Calculated properties

crystal	space group	case	theory	remark	calculated energy gap [eV]	measured
cubic ordered Mg0.75Cd0.25O	No. 221	-	PBE+D3	-	0.95	-
2H-PbI2	-	-	DFT-HSE06	-	2.89	band gap 2.55 eV (a direct gap, at about 4 K, from the exciton series)
orthorhombic SiO2	No. 33	(100) slab, slab thickness = 10.2 Å	revPBE	-	2.52	bulk SiO2 (amorphous, fused silica): band gap 9.0 eV (298 K)
orthorhombic ZrSi2N4	No. 74	-	DFT-PBEsol	doubtful: the gap is so narrow that the bands may be crossed or inverted	0.10	-
rhombohedral ordered Sn0.5Ge0.25Si0.25	No. 160	(11-20) slab, 8.7 Å slab, dangling bonds saturated with H	DFT-HSE06	-	1.51	-
rhombohedral As2Se3	No. 166	-	r2SCAN+rVV10	-	0.29	As2Se3 (phase not stated): optical gap 1.78 eV (single crystal, 298 K, photon energy where absorption coefficient is 100 cm-1)
CrCl3	-	two-dimensional crystal	HSEsol	-	4.07	-
CaGe	-	(001)-oriented slab, around 8 angstroms thick, outermost calcium swapped out for lanthanum	DFT-r2SCAN	-	0.00	-
cubic KF	No. 225	(001) slab, slab thickness = 13.6 Å	PBE+D4	-	5.30	bulk KF (Fm-3m): optical gap 9.8 eV (lowest absorption peak)
orthorhombic WZrGe2Si2	No. 38	(010) slab, slab thickness = 9.5 Å	DFT-PBE	-	0.00	-
trigonal ordered Mg0.5Cd0.5S0.5Te0.5	No. 156	(11-20) slab, slab thickness = 8.6 Å	HSE06@PBE	-	2.69	-
orthorhombic As	-	two-dimensional crystal, thickness of 3 layers	rev-vdW-DF2	-	0.00	bulk As (black arsenic, Cmce): band gap 0.3 eV (direct, bulk)